Calculated properties

With r2SCAN+D4, we obtain for In4AlSb3P2 (space group Cm) an atomic volume of 29.6 A^3/atom.
Calculations on CaYIrRh3 (space group R3m) with mBEEF yield an atomic volume of 17.4 A^3/atom.
Calculations on NaLi2GaI4 (space group I4/mmm) with r2SCAN yield an atomic volume of 31.6 A^3/atom.
With SevenNet-0 (machine-learned potential), we obtain for Zr6Cr3CuIr2 (space group Cmmm) an atomic volume of 17.5 A^3/atom.
With EAM (force field), we obtain for TiAl3-type TaPd3 ((001) biaxial strain, ε = +3%) an atomic volume of 15.8 A^3/atom. Measurements on unstrained TaPd3 (I4/mmm) find a volume of 15.01 Å³/atom (diffraction).
Calculations on NbRhPb (space group F-43m) with PBEsol yield an atomic volume of 20.0 A^3/atom.
With PBEsol, we obtain for InGa4Sb5 (space group R3m) (P = 6 GPa) an atomic volume of 27.0 A^3/atom.
With PBEsol, we obtain for MnFePtNi3 (space group P4mm) an atomic volume of 11.8 A^3/atom.
Calculations on Zn2CdO3 (space group Cmc21) with r2SCAN+rVV10 yield an atomic volume of 13.0 A^3/atom.
Calculations on ScIn2AlN4 (space group Pmm2) with PBEsol yield an atomic volume of 11.2 A^3/atom.
With SevenNet-l3i5 (machine-learned potential), we obtain for B2CTe (space group I-42d) (remark: doubtful: it relaxed to a cell whose proportions differ from the given one's by over 8%) an atomic volume of 11.9 A^3/atom.
Calculations on ZrIn2Ga (space group I4/mmm) with r2SCAN yield an atomic volume of 20.6 A^3/atom.
Calculations on CaFeOS (space group P2_1) ((100) biaxial strain, ε = -1.2%) with HSE06 yield an atomic volume of 17.6 A^3/atom. Measurements on unstrained CaFeOS (P63mc) find a volume of 17.29 Å³/atom (293 K, diffraction).
Calculations on Hf2Ti3Mn (space group R-3m) with MACE-MPA-0 (machine-learned potential) yield an atomic volume of 17.3 A^3/atom.
Calculations on InAlTe3 (space group P2_1/m) with SOGGA yield an atomic volume of 33.4 A^3/atom.
Calculations on Zr2TaNbO8F2 (space group P2) ((001) biaxial strain, ε = +0.75%) with PET-OMAD-S (machine-learned potential) yield an atomic volume of 13.3 A^3/atom.
Calculations on Al2BiSbTe4 (space group P2/m) (P = 2 GPa) with HSE06 yield an atomic volume of 26.6 A^3/atom.
Calculations on ZrMoN (space group P4/nmm) (P = 16 GPa) with optB88-vdW yield an atomic volume of 12.8 A^3/atom.
Calculations on Y3Au2Ga (space group P4/mmm) (+1.5% uniaxial strain along [100]) with HSE06 yield an atomic volume of 23.3 A^3/atom.
Calculations on Mg2SeTe (space group I-42d) ((001) biaxial strain, ε = +1.2%) with PBEsol yield an atomic volume of 29.7 A^3/atom.
Calculations on Ca4In (space group I4/m) with HSE06 yield an atomic volume of 37.7 A^3/atom.
With PET-OMAD-S (machine-learned potential), we obtain for Al2CO (space group I-42d) (-2% uniaxial strain along [100]) an atomic volume of 11.2 A^3/atom.
With r2SCAN, we obtain for Mg2CdZnO4 (space group I-42m) an atomic volume of 12.8 A^3/atom.
With r2SCAN0, we obtain for Cd5MgSSe5 (space group R3) an atomic volume of 27.5 A^3/atom.